Simulation summary

According to DD-r2SCANH with spin-orbit coupling, YBi3O6 [R-3] has a computed band gap Eg of 3.8 eV.
According to r²SCAN, Ce2Ni3Si5 [Ibam] has a computed band gap Eg of 0.0 eV. In experiments on Ce2Ni3Si5 (Ibam), the band gap is 0 eV (a metal, no gap).
According to r²SCAN, double perovskite Ba2MgWO6 [Fm-3m] has a computed band gap Eg of 3.3 eV.
At the HSE level, RbIn3S4 [I422] shows a computed band gap Eg of 2.6 eV.